{"compound": "rhombohedral Al1 Cu1 Ru2", "space_group": "R-3m, No. 166", "method": "PET-OMat-S (machine-learned potential)", "remark": "without LO-TO splitting", "top zone-centre optical mode [1/cm]": 363}
{"compound": "ScGaCO", "space_group": "R-3m", "method": "DFT-PBEsol", "remark": "without LO-TO splitting", "top zone-centre optical mode [1/cm]": 645}
{"compound": "Zr2CoSi2", "space_group": "C2/m", "system": "-2% uniaxial strain along [100]", "method": "PET-OMat-S (machine-learned potential)", "remark": "without LO-TO splitting", "top zone-centre optical mode [1/cm]": 411}
{"compound": "cubic Ba1 F6 Sn1", "space_group": "Fm-3m, No. 225", "system": "-1.6% (001) biaxial strain", "method": "PBEsol+D3", "remark": "without LO-TO splitting", "top zone-centre optical mode [1/cm]": 599}
{"compound": "tetragonal B1 Cu1 Ga1 Na1 O4", "space_group": "I-4, No. 82", "system": "lattice fixed to that of CuAgGaBO4", "method": "MACE-MPA-0 (machine-learned potential)", "remark": "without LO-TO splitting", "top zone-centre optical mode [1/cm]": 808}
{"compound": "trigonal Hg1 Pb2 S1 Se2", "space_group": "P3m1, No. 156", "system": "lattice fixed to that of Cd2HgSSe2", "method": "DFT-PBEsol", "remark": "doubtful: a control may not isolate what it is meant to, or may not be quite as described; without LO-TO splitting", "top zone-centre optical mode [1/cm]": 244}
{"compound": "cubic Co3 Si1", "space_group": "Pm-3m, No. 221", "system": "-0.75% (111) biaxial strain", "method": "SevenNet-l3i5 (machine-learned potential)", "remark": "without LO-TO splitting", "top zone-centre optical mode [1/cm]": 306}
{"compound": "tetragonal Mg1 Sr2 Zn1", "space_group": "P4/mmm, No. 123", "method": "HISS", "remark": "without LO-TO splitting", "top zone-centre optical mode [1/cm]": 159}
{"compound": "full-Heusler TaFe2Al", "space_group": "Fm-3m", "method": "DFT-r2SCAN", "remark": "without LO-TO splitting", "top zone-centre optical mode [1/cm]": 348}
{"compound": "cubic Li1 Rh1 Sn1 Ti1", "space_group": "F-43m, No. 216", "method": "PET-OMAD-S (machine-learned potential)", "remark": "without LO-TO splitting", "top zone-centre optical mode [1/cm]": 403}
{"compound": "rhombohedral As1 Sc2 Te1", "space_group": "R-3m, No. 166", "method": "DFT-HSE06", "remark": "without LO-TO splitting", "top zone-centre optical mode [1/cm]": 258}
{"compound": "tetragonal Au1 Ni1 Pd1 Ti1", "space_group": "I-4m2, No. 119", "method": "SevenNet-0 (machine-learned potential)", "remark": "without LO-TO splitting", "top zone-centre optical mode [1/cm]": 190}
{"compound": "In2Al4P3As3", "space_group": "P3m1", "system": "-2% biaxial strain in the (0001) plane", "method": "DFT-PBEsol", "remark": "without LO-TO splitting", "top zone-centre optical mode [1/cm]": 456}
{"compound": "cubic Mg2 O1 Sc6", "space_group": "Fm-3m, No. 225", "method": "PET-OMAD-S (machine-learned potential)", "remark": "without LO-TO splitting", "top zone-centre optical mode [1/cm]": 396}
{"compound": "hexagonal Al1 Ir1 La1", "space_group": "P-62m, No. 189", "method": "DFT-PBEsol", "remark": "without LO-TO splitting", "top zone-centre optical mode [1/cm]": 320}
{"compound": "orthorhombic Hg1 Se1", "space_group": "Pnma, No. 62", "system": "-0.75% (100) biaxial strain", "method": "r2SCAN+D3(BJ)", "remark": "without LO-TO splitting", "top zone-centre optical mode [1/cm]": 199, "observed": "unstrained Hg1 Se1 (F-43m): highest zone-centre phonon 133 cm⁻¹ (90 K, Raman scattering)"}
{"compound": "A15 Ta3Au", "system": "+1% (001) biaxial strain, out-of-plane dimension fixed", "method": "EAM (force field)", "remark": "without LO-TO splitting", "top zone-centre optical mode [1/cm]": 194}
{"compound": "monoclinic In1 Lu1 Nb2 O8", "space_group": "Cm, No. 8", "method": "DFT-PBEsol", "remark": "without LO-TO splitting", "top zone-centre optical mode [1/cm]": 866}
{"compound": "hexagonal Mo1 Se8 W3", "space_group": "P-6m2, No. 187", "system": "-2.4% (0001) biaxial strain", "method": "r2SCAN+rVV10", "remark": "without LO-TO splitting", "top zone-centre optical mode [1/cm]": 361}
{"compound": "rhombohedral Bi2 Na1 O6 Y1", "space_group": "R3, No. 146", "system": "lattice fixed to that of NaScBi2O6", "method": "DFT-r2SCAN", "remark": "without LO-TO splitting", "top zone-centre optical mode [1/cm]": 585}
{"compound": "BaSrSe2O6", "space_group": "R-3", "method": "DFT-HSE06", "remark": "without LO-TO splitting", "top zone-centre optical mode [1/cm]": 825}
{"compound": "orthorhombic Ge2 K1 La1 O6", "space_group": "Imm2, No. 44", "method": "MACE-MPA-0 (machine-learned potential)", "remark": "without LO-TO splitting", "top zone-centre optical mode [1/cm]": 698}
{"compound": "tetragonal Ag1 Al3 Zr4", "space_group": "I4/mmm, No. 139", "method": "PET-OMat-S (machine-learned potential)", "remark": "without LO-TO splitting", "top zone-centre optical mode [1/cm]": 305}
{"compound": "BaLaN", "space_group": "P4/nmm", "method": "DFT-PBEsol", "remark": "doubtful: differences from other cells or methods may come from unequal k-meshes, smearings or other settings; without LO-TO splitting", "top zone-centre optical mode [1/cm]": 373}